DFT results

With HSE06, we obtain for a (010)-oriented surface of AlAu$_6$Y (C2/m) (10.8 Å slab) a calculated band-gap energy of 0.00 eV.
With HSE06, we obtain for a (100)-oriented surface of Pd$_2$W (Immm) (5.5 Å slab) a calculated band-gap energy of 0.00 eV.
With HSE12s, we obtain for a slab cut parallel to the (100) plane of Pd$_3$W (t$_{film}$ ≈ 9 Å, surface ∥ parent {0001}_hex, Ni replacing the outermost Pd) a calculated band-gap energy of 0.00 eV.
With PBEsol, we obtain for a (100)-oriented surface of CuGaZr (Pnma) (6.5 Å slab) a calculated band-gap energy of 0.00 eV.
Calculations on a (11$\bar{2}$0)-oriented surface of Mg$_2$P$_2$Sr (P$\bar{3}$m1) (8.6 Å slab) with HSE12s yield a calculated band-gap energy of 2.19 eV.
With HSE06, we obtain for Ba$_2$Se$_3$Sr$_2$Te (I4/mmm) a calculated band-gap energy of 2.66 eV.
Calculations on a (101)-oriented surface of AgPt$_4$ (I4/m) (9.9 Å slab) with HSE06 yield a calculated band-gap energy of 0.00 eV.
With HSE06, we obtain for HfS$_3$SeSn (Imm2) a calculated band-gap energy of 0.92 eV.
With PBEsol, we obtain for a (110)-oriented surface of CdTe (Pnma) (7.9 Å slab) a calculated band-gap energy of 1.32 eV. As measured, bulk CdTe (phase not stated) has a band gap of 1.5 eV (unstressed).
With HISS, we obtain for a (100)-oriented surface of Ni$_6$RhW (I4/mmm) (9.1 Å slab) a calculated band-gap energy of 0.00 eV.
With HSE06, we obtain for CN$_4$Sc$_5$ (I4/m) a calculated band-gap energy of 0.00 eV.
Calculations on a (010)-oriented surface of Bi$_2$F$_8$Fe (C2/m) (11.0 Å slab) with PBEsol (remark: doubtful: the gap is so narrow that the bands may be crossed or inverted) yield a calculated band-gap energy of 0.03 eV.
Calculations on Hg$_2$S$_2$Se$_2$TeZn$_3$ (Pm) with revPBE0 yield a calculated band-gap energy of 1.36 eV.
Calculations on O$_8$Sn$_5$Zn$_3$ (P4mm) with GW (G₀W₀@r²SCAN) yield a calculated band-gap energy of 1.94 eV.
Calculations on a (11$\bar{2}$0)-oriented surface of Cl$_6$NbRb (R$\bar{3}$m) (14.4 Å slab) with HSE12s yield a calculated band-gap energy of 3.32 eV.
Calculations on the (001) surface of Ca3InGa (Cmcm) (7.9 Å film) with HSE06 yield a calculated band-gap energy of 0.00 eV.
Calculations on Al$_6$Cr$_3$Fe$_2$ (Immm) with PBEsol yield a calculated band-gap energy of 0.00 eV.
Calculations on Ga$_4$ScTa$_2$ (I4/mmm) with r2SCAN yield a calculated band-gap energy of 0.00 eV.
With BEEF-vdW, we obtain for the (010) surface of HfNb2MoC4 (C2/m) (6.3 Å film) a calculated band-gap energy of 0.00 eV.
With HSE12s, we obtain for a (10$\bar{1}$0)-oriented surface of Al$_3$Ca$_2$Rh (P6$_3$/mmc) (14.4 Å slab) a calculated band-gap energy of 0.00 eV.
Calculations on Ca2BeN2 (I4/mmm) with r²SCAN+rVV10 yield a calculated band-gap energy of 1.38 eV.
With HSE06, we obtain for the (10-10) surface of Sc6RuGa2 (P-62m) (19.8 Å film) a calculated band-gap energy of 0.00 eV.
Calculations on the (010) surface of CaGa4 (C2/m) (12.1 Å film) with r²SCAN+SOC yield a calculated band-gap energy of 0.00 eV.
With HSE06, we obtain for a (0001)-oriented surface of CoIr$_2$Ti$_4$ (R$\bar{3}$m) (13.8 Å slab) a calculated band-gap energy of 0.00 eV.
Calculations on a (001)-oriented surface of CaPZr (P4/nmm) (7.7 Å slab) with HSE06 yield a calculated band-gap energy of 0.00 eV.
Calculations on a (110)-oriented surface of GaLiO$_2$ (I$\bar{4}$2d) (9.5 Å slab) with HISS yield a calculated band-gap energy of 5.29 eV. Measurements on GaLiO2 (Pna21) find an optical gap of 5.6 eV (at an unstated temperature, on a sample made by ion exchange).
Calculations on the (001) surface of Mo3Pt2N (P4132) (5.1 Å film) with r2SCAN yield a calculated band-gap energy of 0.00 eV.
Calculations on a (010)-oriented surface of Co$_3$Fe$_2$Mn (Cmmm) (12.0 Å slab) with r2SCAN yield a calculated band-gap energy of 0.00 eV.
Calculations on an ultrathin sheet of BrIS$_2$Zr (P$\bar{1}$) (thickness of 2 layers) with HSE06+D3 yield a calculated band-gap energy of 2.35 eV.
With HSE06, we obtain for the (100) surface of In2Ga3AsSb4 (Imm2) (4.4 Å film) a calculated band-gap energy of 1.35 eV.
Calculations on Na$_2$S$_2$SbScSe$_2$ (P2/m) with SG4 yield a calculated band-gap energy of 1.08 eV.
Calculations on Be$_2$CuGaSe$_4$ (I$\bar{4}$2m) with HSE06 yield a calculated band-gap energy of 2.79 eV.